Simulation summary

Zr4Si3Sb5 [P-4m2] | DFT-r2SCAN | equilibrium crystal shape (ECS) elongation 1 | flatness of the crystal's equilibrium form 1.327 | Wulff area fraction of the main facet family 32 % | weighted surface energy γ̄ (Wulff shape) 1.06 J m⁻² | formation energy of a 5-nanometer particle -0.441 eV/atom | sphericity of the Wulff shape 0.93
Ca$_{23}$Hf$_4$MoO$_{32}$ [Cmmm, No. 65] | DFT-r2SCAN (remark: the magnetic order is undecided) | largest atom-resolved magnetic moment 1.23 μ_B | magnetic polarization J 0.03 T | min(E$_{non}$-FM) − E$_{FM}$ 0.0 meV per magnetic atom
half-Heusler NbFeSb | DFT-r2SCAN | lowest antisite pair formation energy 3.67 eV
cubic BaSnO3 [Pm-3m] | DD-RSH-CAM | calculated DD-RSH-CAM band gap 3.85 eV; vs observed: band gap = 2.95 eV (cubic perovskite, single crystal, optical transmission)
TaCuAl2 [P4/mmm] | DFT-r2SCAN | E$_{form}$ -0.3 eV/atom
FeB$_2$O$_4$ [C2/c, No. 15] | DFT-r2SCAN | calculated band-gap energy 0.9 eV
HfZr$_5$N$_5$ [C2/m, No. 12] | DFT-PBEsol | net spin moment 0.0 μ_B/atom
Pd$_2$BiTe(10-10) [P-6m2, No. 187] | DFT-r2SCAN (remark: on the Bi side of (10−10), S next to Bi and Pd, H to Pd) | dissociation barrier of adsorbed H$_2$S (r2SCAN) 0.59 eV | H$_2$S dissociation barrier starting from the gas-phase molecule at the r2SCAN level 0.39 eV | H$_2$S dissociated-state energy with the fragments next to each other (r2SCAN meta-GGA) 0.31 eV | E$_{TS}$ for H$_2$S dissociation in r2SCAN 0.386 eV
Sr$_2$ZnS$_3$ [Pnma, No. 62] | DFT-r2SCAN | density 3.94 g/cc | ΔE vs. competing phases 36 meV/atom | cohesive energy of the solid 4.24 eV/atom
Be2PN3 [Cmc21] | DFT-r2SCAN | ε$_∞$ (r2SCAN) 4.34
Ca$_3$Al$_2$O$_6$ [P1, No. 1] | DFT-HSE06 | E$_{form}$ -3.1 eV/atom; vs observed: Ca3Al2O6 (Pa-3): formation enthalpy = -3587.8 kJ/mol (298.15 K)
SrAuGa$_6$(100) [P4/mmm, No. 123] | BEEF-vdW, on RPBE's structures (remark: relaxed again to a volume 8% larger than its try's) | energy of adsorption E$_{ad}$ of hydrogen at the BEEF-vdW level -0.09 eV | energy of adsorption E$_{ad}$ of oxygen at the BEEF-vdW level -1.23 eV | E$_{ads}$(H) − E$_{ads}$(O) (BEEF-vdW) 1.14 eV